First-principles data

* Li$_{3}$Y$_{2}$NpTe$_{6}$ (C2/m): HSE06 hybrid DFT computed energy gap 1.22 eV
* CsDyZnTe3 (Cmcm): HSE06 hybrid DFT (remark: 4f levels left out) computed energy gap 2.06 eV; vs lab value: band gap = 2.12 eV (approximate value)
* Ca3MgBr2Cl6 (C2/m): HSE06 hybrid DFT computed energy gap 5.89 eV
* PbCd3(CO3)4 (R32): HSE06 hybrid DFT computed energy gap 5.25 eV
* TiTaTe$_{4}$ (C2/m): r2SCAN+rVV10 computed energy gap 0.00 eV
* K$_{2}$TlRhF$_{6}$ (Fm$\bar{3}$m): r2SCAN meta-GGA computed energy gap 2.59 eV
* K$_{2}$MoO$_{4}$ (C2/m): HSE06 hybrid DFT computed energy gap 5.87 eV
* alpha-cadmium sulfate: HSE06 hybrid DFT computed energy gap 5.26 eV
* Ag$_{7}$PSe$_{6}$ argyrodite: r2SCAN meta-GGA computed energy gap 0.84 eV
* LiEu$_{3}$O$_{4}$ (Pnma): HSE06 hybrid DFT computed energy gap 0.10 eV
* W$_{2}$Co (I4/mcm): r2SCAN meta-GGA computed energy gap 0.00 eV
* InMoO$_{4}$ (P$\bar{3}$m1): GW (G0W0 from r2SCAN) computed energy gap 5.50 eV
* RhPd8Zn2 (C2/m): r2SCAN meta-GGA computed energy gap 0.00 eV
* PN$_{2}$H (P2/c): HSE06 hybrid DFT computed energy gap 6.42 eV
* C$_{20}$H$_{28}$S$_{4}$ (P$\bar{1}$): HSE06 hybrid DFT computed energy gap 2.23 eV
* HfGeTe$_{4}$ (Cmc2$_{1}$): GW (G0W0 from r2SCAN) computed energy gap 0.84 eV; vs lab value: optical gap = 0.6 eV (assuming an indirect gap, at room temperature, from a Tauc plot of absorption)